Computed values

DFT (PBEsol) predicts that TiIn in P4/mmm (ε_[100] = -0.75%, uniaxial) has an atomic volume of 18.3 Å3/atom.

DFT-LDA gives GaB2PAs2 in P3m1 an atomic volume of 15.5 Å3/atom.

PET-MAD-S 1.6 (machine-learned potential) gives BaPd5 in P6/mmm an atomic volume of 19.3 Å3/atom.

MACE-MPA-0 (machine-learned potential) predicts that delta-AuSn has an atomic volume of 23.8 Å3/atom. Measurements on it find a volume of 22.35 Å³/atom (diffraction).